[HSE06] MgZnS2 (space group P-4m2): calculated smallest direct band-gap energy Eg,dir = 3.81 eV
[r2SCANh] triclinic lithium gold niobium oxide (Li3AuNb8O22) (space group P1): calculated smallest direct band-gap energy Eg,dir = 2.72 eV, calculated band gap with SOC = 2.54 eV, density = 5.27 g cm⁻³, energy relative to the most stable decomposition products = 77 meV per atom
[HSE06] KTP-type AsO5RbSn: calculated smallest direct band-gap energy Eg,dir = 4.25 eV, density = 4.66 g cm⁻³, energy relative to the most stable decomposition products = -34 meV per atom
[HSE06] monoclinic GeSc2Te4 (space group C2/m): calculated smallest direct band-gap energy Eg,dir = 1.29 eV, calculated band gap with SOC = 0.69 eV
[HSE06] cubic calcium tin oxide (Ca6SnO8) (space group Fm-3m): calculated smallest direct band-gap energy Eg,dir = 4.94 eV, density = 3.75 g cm⁻³, energy relative to the most stable decomposition products = 3 meV per atom
[HSEsol] chalcopyrite AlCuS2 (space group I-42d): calculated smallest direct band-gap energy Eg,dir = 3.07 eV, density = 3.54 g cm⁻³, energy relative to the most stable decomposition products = -78 meV per atom [experimental value: band gap = 3.5 eV (chalcopyrite, 298 K), density = 3.45 g/cm³]
[HSE06] tetragonal CuFSSr (space group P4/nmm): calculated smallest direct band-gap energy Eg,dir = 2.87 eV, calculated band gap with SOC = 2.86 eV [experimental value: band gap = 3.1 eV]
[HSE06] SrAs2S4 (space group P1): calculated smallest direct band-gap energy Eg,dir = 2.23 eV, calculated band gap with SOC = 2.12 eV
[HSE06] tetragonal magnesium cadmium telluride (MgCd3Te4) (space group P-4m2): calculated smallest direct band-gap energy Eg,dir = 1.95 eV
[HSE06] rhombohedral aluminum selenide (AlSe) (space group R-3m): calculated smallest direct band-gap energy Eg,dir = 2.70 eV
[HSE06] Ti(CO3)2 (space group P-3): calculated smallest direct band-gap energy Eg,dir = 4.28 eV
[HSE06] orthorhombic barium aluminum phosphide (Ba3Al2P4) (space group Pnma): calculated smallest direct band-gap energy Eg,dir = 2.00 eV
[HSE06] cubic CaF2: calculated smallest direct band-gap energy Eg,dir = 9.62 eV, density = 3.17 g cm⁻³, energy relative to the most stable decomposition products = -1390 meV per atom [experimental value: smallest direct gap = 12.1 eV (far-UV reflectance), density = 3.18 g/cm³ (cubic, 293 K)]
[HSE06] Rb2TiO3 (space group Cmcm): calculated smallest direct band-gap energy Eg,dir = 5.23 eV
[HSE06] tetragonal lanthanum zinc oxide (La2ZnO4) (space group P4_2/ncm): calculated smallest direct band-gap energy Eg,dir = 3.10 eV, calculated band gap with SOC = 3.10 eV
[HSE06] orthorhombic barium indium oxide (BaIn2O4) (space group Pnma): calculated smallest direct band-gap energy Eg,dir = 3.49 eV, calculated band gap with SOC = 3.35 eV [experimental value: BaIn2O4 (monoclinic, P21/c): band gap = 2.8 eV (powder, diffuse reflectance)]
[r2SCANh] Ba2InSbTe5 (space group Pnma): calculated smallest direct band-gap energy Eg,dir = 1.53 eV, calculated band gap with SOC = 1.31 eV, density = 5.74 g cm⁻³, energy relative to the most stable decomposition products = -4 meV per atom [experimental value: Ba2InSbTe5 (orthorhombic): density = 6 g/cm³ (153 K, calculated from X-ray cell)]
[HSE06] orthorhombic potassium tungsten oxide (K2WO4) (space group Pnma): calculated smallest direct band-gap energy Eg,dir = 6.22 eV
[PBE0] triclinic barium lanthanum platinum fluoride (Ba3La8PtF32) (space group P1): calculated smallest direct band-gap energy Eg,dir = 5.02 eV, density = 5.96 g cm⁻³, energy relative to the most stable decomposition products = 61 meV per atom
[HSE06] ilmenite-type BiNaO3: calculated smallest direct band-gap energy Eg,dir = 2.87 eV, calculated band gap with SOC = 2.81 eV, density = 6.47 g cm⁻³, energy relative to the most stable decomposition products = -7 meV per atom [experimental value: optical gap = 2.6 eV (at an unstated temperature), density = 6.5 g/cm³ (given as relative density)]
[HSE06] rhombohedral AsBi3Te6 (space group R3m): calculated smallest direct band-gap energy Eg,dir = 0.50 eV, calculated band gap with SOC = 0.00 eV
[HSE06] hexagonal BaGeO9Si3 (space group P-6c2): calculated smallest direct band-gap energy Eg,dir = 6.29 eV
[r2SCAN+U] scheelite-type CeMo2NaO8 (space group I-4): calculated smallest direct band-gap energy Eg,dir = 0.72 eV
[HSE06] defect chalcopyrite Al2CdSe4 (space group I-4): calculated smallest direct band-gap energy Eg,dir = 3.13 eV, calculated band gap with SOC = 3.00 eV [experimental value: band gap = 3.07 eV (single crystal, 85 K, transmittance and reflectance)]